DFT results

According to revTPSS, Ba3O9SnTi2 (Cmmm) has an electron effective mass of 2.20 m_e.
According to rev-vdW-DF2, AlBrInP (P4mm) has a volume of 25.9 Å³/atom.
At the TPSS level, FeSi-type AuBe shows a density of states within about 0.2 eV of the Fermi level of 0.235 states/eV per atom.
According to PBEsol, yttrium orthoniobate (P-4m2) (remark: doubtful) has a hole mass (harmonic mean over directions) of 1.516 m_e.
At the PBEsol level, Mg2O5Sn3 (Imm2) shows an electron effective mass of 0.62 m_e.
At the PBEsol level, GaIn2Sb3 (Cmcm) shows a density of 5.965 g/cm³, a mean distance to the nearest neighbour of 2.789 Å, a lattice constant a of 4.486 Å, a lattice constant b of 27.55 Å, a lattice constant c of 5.989 Å and a mean distance from the Sb site to its 3 nearest neighbours of 2.843 Å.
According to PBE, Co5CuO8 (F-43m) (remark: doubtful: it includes the strain energy of another functional's geometry) has a formation energy of -1.01 eV/atom.
According to LDA, dipraseodymium trioxide (P-3m1) has a magnetic moment of 0.80 μB/atom.
At the PBE level, AlB2-type tantalum diboride (P6/mmm) ((0001) biaxial strain, ε = +0.75%) shows a strain normal to the (0001) plane of -0.692 %.
According to PET-OMat-S (machine-learned potential), L12 yttrium trialuminide (Pm-3m) has a volume of 19.4 Å³/atom.
At the r2SCAN level, HfN6Nb4Ta (Pm) (-3.6% axial strain along [010] at fixed cross-section) shows a mean distance to the nearest neighbour of 2.179 Å, a shortest distance from Nb to its first shell of neighbours of 2.163 Å and a longest distance from Nb to its first shell of neighbours of 2.243 Å.
According to PET-OMat-S (machine-learned potential), LiMg2Pd2Y3 (R-3m) (remark: without LO-TO splitting) has a highest zone-center phonon of 368 cm-1.
At the HSE06@PBE level, germanium(II) fluoride (P212121) ((100) biaxial strain, ε = +0.5%) shows a computed smallest direct gap of 5.581 eV.
According to PET-MAD-S 1.6 (machine-learned potential), IrLa2Pd3Si4 (P4mm) has an elastic constant C44 of 54.31 GPa, a Poisson's ratio (Hill average) of 0.337, a longitudinal speed of sound in a polycrystal of 4.579 km/s, a transverse speed of sound in a polycrystal of 2.269 km/s and an elastic Debye temperature of 288.4 K.
According to PBE+D3(BJ), gallium monophosphide (R-3m) has a volume of 20.4 Å³/atom. Measurements on GaP (F-43m) find a volume of 20.24 Å³/atom (diffraction).
At the PW91 level, Hf3WO8 (Amm2) (remark: doubtful: it includes the strain energy of another functional's geometry) shows a formation energy of -2.93 eV/atom.
At the PBE level, Ta2MoLi (Fm-3m) shows a density of states at the Fermi level of 0.834 states/eV per atom.
At the PBE level, AgCl6Rb2Sc (P4/mmm) (+2% [110] uniaxial strain) (remark: doubtful) shows an electron effective mass of 3.37 m_e.
According to PBE, AgNiP2Sr (I-4m2) has a density of states within about 0.2 eV of the Fermi level of 0.299 states/eV per atom.
At the LDA (VWN) level, Cd3In (Pm-3m) (at the lattice parameters of NbCd3) shows a density of states within about 0.2 eV of the Fermi level of 0.286 states/eV per atom and a mean Fermi velocity of 15.41 10⁵ m/s.
At the r2SCAN level, nickel monoselenide (P42/mmc) (-1.5% [001] uniaxial strain) shows a mean Fermi velocity of 2.022 10⁵ m/s, an energy relative to the unstrained cell of 1.598 meV/atom and a uniaxial stress, positive in tension of -2.023 GPa.
At the PBEsol level, ferroelectric sodium nitrite (under +3% shear between [001] and [100]) shows a lowest optical phonon at the zone centre (negative if imaginary) of 129.2 cm⁻¹, a mean electronic relative permittivity of 2.281 and a long-wavelength refractive index (mean over directions) of 1.510. When unstrained NaNO2 (orthorhombic, Imm2) is measured, the refractive index is 1.34 (single crystal, least principal value).
According to PW91, Hf2O6Sn (P-3m1) has an electron effective mass of 0.62 m_e.
According to MACE-MPA-0 (machine-learned potential), Hf3O8Zr (P1) ((001) biaxial strain, ε = +0.5%) has a volume of 11.5 Å³/atom.
At the optB88-vdW level, Cd4ZnTe5 (Imm2) (-4.5% biaxial strain in the (001) plane) shows a hole mass (harmonic mean over directions) of 0.130 m_e.
At the r2SCAN level, Gd2PSe (R-3m) ((0001) biaxial strain, ε = +1.5%) shows a computed band gap of 0.00 eV.
At the PBE+D3(BJ) level, Hf2SSe3 (P-3m1) (P-3m1 ordered phase, 25% dissimilar pairs) shows a computed band gap of 0.24 eV. When Hf2SSe3 (alloy, P-3m1) is measured, the band gap is 1.35 eV (300 K, optical absorption edge).
According to PBE, Ga8N5P3 (P3m1) ((0001) biaxial strain, ε = +3%) has a lattice constant a of 3.569 Å, a lattice constant c of 22.52 Å, a density of 4.817 g/cm³, a mean distance to the nearest neighbour of 2.075 Å, a shortest distance from P to its first shell of neighbours of 2.270 Å and a longest distance from P to its first shell of neighbours of 2.391 Å.
According to PBE+D3(BJ), Ge3S5Se (P3m1) (at the lattice parameters of Sn3S5Se) has a mean distance to the nearest neighbour of 2.524 Å and a mean distance from the Ge site to its 6 nearest neighbours of 2.529 Å.
At the PBE level, GeHfO8Sn2 (Cm) shows a volume of 13.4 Å³/atom.
According to SevenNet-0 (machine-learned potential), As4CaCo4Sr (C2/m) (remark: without LO-TO splitting) has a highest zone-center phonon of 273 cm-1.
According to HSE06, Cd2HgTe3 (I-4m2) has a computed band gap of 0.85 eV.